| Crystal | Symmetry | Method | Volume [Å³ per atom] | experimental value |
|---|---|---|---|---|
| AuCoNi2Sn4 | P2/m, monoclinic | PBE | 19.2 | - |
| α-Sn | Fd-3m | PBE | 36.8 | volume 34.19 Å³/atom (diffraction) |
| BiRuO3 | R3c, rhombohedral | PBE | 12.3 | - |
| zinc-blende CdS | - | PET-MAD-S 1.6 (machine-learned potential) | 25.4 | volume 24.81 Å³/atom (diffraction) |
| galena (PbS) | Fm-3m, cubic | PBE | 27.0 | volume 26.15 Å³/atom (diffraction) |
| In2SbGa6Al3P12 | C2, monoclinic | r2SCAN | 21.8 | - |
| Hf4Zr2CN5 | Cm, monoclinic | PBEsol | 11.6 | - |
| CaMg | R-3m, rhombohedral | AM05 | 31.9 | - |
| AgAuPb8 | C222, orthorhombic | PBE+D3(BJ) | 29.0 | - |
| Sr2HfTiO6 | I4/m, tetragonal | PBE | 13.1 | - |
| Al5InAs2P4 | P1, triclinic | MACE-MPA-0+D3(BJ) (machine-learned potential) | 21.8 | - |
| α-HgI2 | - | PET-OMat-S+D3(BJ) (machine-learned potential) | 40.1 | volume 39.46 Å³/atom (diffraction) |
| cubic perovskite CsCdF3 | Pm-3m, cubic | PET-MAD-S 1.6+D3(BJ) (machine-learned potential) | 17.7 | - |
| Na4ZnCdS4 | I222, orthorhombic | PBEsol | 22.1 | - |
| B1 CsI | - | PBEsol | 55.8 | CsI (Pm-3m): volume 47.62 Å³/atom (diffraction) |
| orthorhombic MgSiN2 | Pna21 | PET-OMAD-S (machine-learned potential) | 10.7 | - |
| Mg3Zn3GaAl3O12 | Cm, monoclinic | MACE-MPA-0 (machine-learned potential) | 11.0 | - |
| HfZrC2 | R-3m | PBEsol | 12.5 | - |
| Be3Mg | P-6m2, hexagonal | r2SCAN | 11.6 | - |
| GaAl2Sb3 | P3m1, trigonal | PET-OMAD-S (machine-learned potential) | 28.9 | - |
| K3TaNb2O9 | Amm2, orthorhombic | r2SCAN | 12.9 | - |
| IrPtGeSi | Pmc21, orthorhombic | PBEsol | 15.1 | - |
| PbSi2 | P3m1, trigonal | RPBE | 28.1 | - |
| ordered Hf0.75Zr0.25N | Pm-3m, cubic | revTPSS | 11.6 | - |
| scheelite-type CaZnF4 | - | PBEsol | 12.6 | volume 13.00 Å³/atom (diffraction) |
| Si6SnGe5 | P31m, trigonal | r2SCAN | 22.2 | - |
| Ag5CuSn6 | R-3, rhombohedral | PET-OMAD-S (machine-learned potential) | 21.8 | - |
| Nb2CrFe | P4/mmm | PBEsol | 14.0 | - |
| ordered NiGe0.5Si0.5 | Pmc21, orthorhombic | PBE | 13.0 | - |
| CsCl-type IrAl | - | PET-MAD-S 1.6 (machine-learned potential) | 13.5 | - |
| GeCO4 | P1, triclinic | PBEsol | 12.4 | - |
| Sr4HfZrTi2O12 | I4/mmm | MACE-MPA-0 (machine-learned potential) | 13.4 | - |